Calculated properties

Compound; Space group; System; Functional; Remark; Result; measured
Cd₂SeTe; P3m1, trigonal; -1.5% equibiaxial strain in (0001); r2SCAN; -; calculated lowest direct bandgap 0.611 eV; -
AuGaO2; P4mm; -; rev-vdW-DF2; -; volume per atom 13.2 Å³ per atom; -
GaAlN₂; Cm, monoclinic; Cm configuration, 50% heteroatomic pairs; PBEsol+D3(BJ); doubtful: it includes the strain energy of another functional's geometry; formation energy per atom -1.04 eV atom⁻¹; -
Mn2Co2N; P4/mmm; -1% biaxial strain in the (110) plane; PBEsol; -; "a-axis lattice constant 3.710 Å; cell parameter along the c axis 3.621 Å; density 8.053 g/cm3; mean nearest-neighbour distance 1.985 Å; minimum first-shell distance around Co 1.811 Å; largest Co–ligand distance in the first coordination shell 2.647 Å"; -
RbGeBr3; Pm-3m; at 2 GPa; LDA; -; lowest optical phonon frequency at Γ (imaginary shown as negative) 42.07 cm⁻¹; -
Ba₂SnPbO₆; Fm3̄m, cubic; +2% equibiaxial strain in (001); PET-MAD-S 1.6+D3(BJ) (machine-learned potential); without LO-TO splitting; top zone-centre optical mode 704 cm⁻¹; -
Li₂VSe₂; P4̄m2, tetragonal; FM state; PBEsol; -; volume per atom 20.5 Å³ per atom; -
SrPbTi₂O₆; P4mm, tetragonal; -; HSE03; -; calculated lowest direct bandgap 3.046 eV; -
KGdCr2O6; P4/mmm; -; PBE; -; formation energy per atom -2.26 eV atom⁻¹; -
InCl; -; sheet, on the lattice of InBr; HSE06@PBE; -; E_vac − E_CBM 2.41 eV; -
Ge₅Sn; I4̄m2, tetragonal; uniaxial strain ∥ [001]: +1.5%, transverse dimensions constant; LDA; -; "electronic DOS in a window of about ±0.2 eV centered on the Fermi energy 0.055 states/eV per atom; E(ε) − E(0) 1.730 meV/atom; applied uniaxial stress (σ > 0 for tension) 1.524 GPa"; -
AgGeN; P6₃mc, hexagonal; -; PET-OMat-S (machine-learned potential); -; formation energy per atom 0.27 eV atom⁻¹; -
CsRbGe₂Cl₆; Pm, monoclinic; uniaxially strained by +1.6% along [100]; HSE06; -; calculated lowest direct bandgap 4.698 eV; -
zinc-blende CdSe; F-43m; -1% uniaxial strain along [110]; bond-order (force field); -; volume per atom 27.5 Å³ per atom; unstrained CdSe (P63mc): volume = 28.05 Å³/atom (diffraction)
In₄AlSb₅; Imm2, orthorhombic; -; PET-OMAD-S (machine-learned potential); -; lowest optical phonon frequency at Γ (imaginary shown as negative) 34.71 cm⁻¹; -
MnPt₃; Pm3̄m, cubic; same cell size and shape as MnCo₃; LDA; doubtful; mean Fermi velocity ⟨vF⟩ 4.201 10⁵ m/s; -